DFT results

rocksaline MgMoN$_2$, applied [0001]–[11$\bar{2}$0] shear of +4.5% / mTASK / calculated band gap 0.9 eV
Pb$_3$Sn$_3$S$_4$Se$_2$ in P3m1, under uniaxial strain of +1% in the [0001] direction / PBEsol / calculated band gap 0.0 eV
Li$_2$RuGa$_3$ in R$\bar{3}$m / HSE06 / calculated band gap 0.0 eV
MgSnSSe in C2/m / HSE06 / calculated band gap 1.5 eV
Y$_2$ZnIn in I4/mmm / PBEsol / calculated band gap 0.0 eV
L12 Fe$_3$Ga, applied [001]–[110] shear of +3% / rMS-RPBEl / calculated band gap 0.0 eV
Li$_2$BrClF$_8$ in P$\bar{4}$ / HSE06 / calculated band gap 5.1 eV
SrLa$_2$PbO$_6$ in R$\bar{3}$ / HSE06 / calculated band gap 3.9 eV
InGa3N4 in Amm2 / HSE06 / calculated band gap 2.0 eV; vs expt.: InGa3N4 (alloy, P63mc): band gap 2.55 eV (film, 105 nm, 295 K, optical transmission)
CdZn6Te7 in R3m / HISS+SOC / calculated band gap 2.0 eV
VPd$_5$ in Cmmm / HSE06 / calculated band gap 0.0 eV
ordered PbSbO$_2$I$_{0.5}$Br$_{0.5}$ in Pm / AM05 / calculated band gap 2.3 eV
InGa$_5$Sb$_6$ in P3m1 / HSE06 / calculated band gap 0.4 eV
TaTi$_3$C$_2$N$_2$ in P3m1 / HSE06 / calculated band gap 0.0 eV
zinc-blende cadmium(II) telluride / B3PW91 / calculated band gap 1.7 eV; vs expt.: band gap 1.56 eV (0 K)
ordered Mg$_{0.25}$Cd$_{0.25}$Zn$_{0.5}$S in R3m / B1WC / calculated band gap 2.7 eV
Cs$_2$OsO$_2$F$_4$ in C2/m, under uniaxial strain of +2.4% in the [001] direction / DD-r2SCANH / calculated band gap 5.7 eV
Co2AlSi2 in P-3m1, +0.75% biaxial strain in the (10-10) plane / r2SCAN / calculated band gap 0.0 eV
Co$_2$CuAl in I4/mmm / HISS (remark: doubtful: the cell isn't fully relaxed) / calculated band gap 0.0 eV
post-perovskite magnesium metasilicate / HSE06 / calculated band gap 7.0 eV; vs expt.: MgSiO3 (enstatite, Pbca): band gap 8.8 eV (300 K, normal-incidence specular reflectance)
MgZr$_2$Rh in P4mm, P = 6 GPa / PBEsol / calculated band gap 0.0 eV
H2Mg2O3 in P-3m1 / HSE06+D3(BJ) / calculated band gap 6.1 eV
NbRu$_2$Fe in I4/mmm / PBEsol / calculated band gap 0.0 eV
SrPtGe2Si in I4mm / HSEsol / calculated band gap 0.0 eV